{"formula": "CdAl4As2Se4", "sg": "C222", "xc": "hybrid DFT (HSE06)", "theoretical band gap [eV]": 2.4}
{"formula": "As11 Bi5 O23", "sg": "P1", "xc": "G0W0 with spin-orbit coupling", "theoretical band gap [eV]": 3.6}
{"formula": "Na26 Nb7 O32 Sc1", "sg": "P1", "xc": "hybrid DFT (HSE06)", "theoretical band gap [eV]": 4.6}
{"formula": "Al1 La3 Ni1 O7", "sg": "P6₃", "xc": "hybrid DFT (HSE06)", "theoretical band gap [eV]": 4.5}
{"formula": "Cs2WO(O2)F4", "sg": "P1", "xc": "r2SCAN+rVV10", "theoretical band gap [eV]": 3.7}
{"formula": "As1 Li1 O6 Te1", "sg": "P321", "xc": "hybrid DFT (HSE06)", "theoretical band gap [eV]": 3.6}
{"formula": "Al8 F48 In1 Na6 Rb17", "sg": "Fm3̄m", "xc": "hybrid DFT (HSE06)", "theoretical band gap [eV]": 4.9}
{"formula": "Cu5 K1 S3", "sg": "Cmcm", "xc": "hybrid DFT (HSE06)", "theoretical band gap [eV]": 1.0}
{"formula": "Ca8AuTa15O48", "sg": "P1", "xc": "r2SCANh", "theoretical band gap [eV]": 2.9}
{"formula": "Be2 F6 Mg1", "sg": "C2", "xc": "hybrid DFT (HSE06)", "theoretical band gap [eV]": 9.6}
{"formula": "ThPt12", "sg": "Immm", "xc": "DFT (r2SCAN)", "theoretical band gap [eV]": 0.0}
{"formula": "Fe6 O36 Sb1 Y17", "sg": "P1", "xc": "r2SCANh", "theoretical band gap [eV]": 2.5}
{"formula": "InBr (indium monobromide)", "sg": "Fm3̄m", "xc": "hybrid DFT (HSE06)", "theoretical band gap [eV]": 1.9, "measured": "InBr (Cmcm): band gap = 2.13 eV (single crystal, 2 K, wavelength-modulated absorption)"}
{"formula": "Ca1 O8 S2 Sr1", "sg": "Amm2", "xc": "hybrid DFT (HSE06)", "theoretical band gap [eV]": 7.9}
{"formula": "La2 O1 Si1", "sg": "R3̄m", "xc": "hybrid DFT (HSE06)", "theoretical band gap [eV]": 0.0}
{"formula": "Cs2Co3Sb3", "sg": "P63/mcm", "xc": "hybrid DFT (HSE06)", "theoretical band gap [eV]": 0.0}
{"formula": "CsZr2(AsO4)3", "sg": "P213", "xc": "DFT (r2SCAN)", "theoretical band gap [eV]": 5.2}
{"formula": "Al2 Ge1 Mg2 Te3", "sg": "P2₁", "xc": "hybrid DFT (HSE06)", "theoretical band gap [eV]": 1.9}
{"formula": "Pd1 Se3 Sr4", "sg": "Cmcm", "xc": "hybrid DFT (HSE06)", "theoretical band gap [eV]": 0.0}
{"formula": "Sr2CoTaO6", "sg": "Fm-3m", "xc": "hybrid DFT (HSE06)", "theoretical band gap [eV]": 4.0}
{"formula": "LiSbO3", "sg": "Pnna", "xc": "DD-r2SCANH with spin-orbit coupling", "theoretical band gap [eV]": 5.8}
{"formula": "Mg5 S1 Se3 Te1", "sg": "R3m", "xc": "HSE06+D3", "theoretical band gap [eV]": 1.5}
{"formula": "Hf6 N9 Y1", "sg": "R3̄", "case": "start: r²SCAN", "xc": "GW (G₀W₀@r2SCAN)", "theoretical band gap [eV]": 2.7}
{"formula": "VNi5Zn2", "sg": "I4/mmm", "xc": "DFT (r2SCAN)", "theoretical band gap [eV]": 0.0}